Crystal  Symmetry  Method  Remark  Result  observed
ordered NaI0.75Br0.25  Pm-3m, No. 221  DFT-PBEsol  -  B_0 18 GPa  -
zinc-blende HgSe  F-43m  DFT-PBEsol  without LO-TO splitting  highest phonon wavenumber at q = 0 (without LO–TO splitting) 125 cm⁻¹  highest zone-centre phonon = 133 cm⁻¹ (90 K, Raman scattering)
Ga3BP4  P-43m, No. 215  DFT-PBEsol  -  birefringence (n_e − n_o) 0.000  -
Sc2AlN3  P-3m1, No. 164  DFT-PBEsol  -  atomic volume 10.2 Å³ per atom  -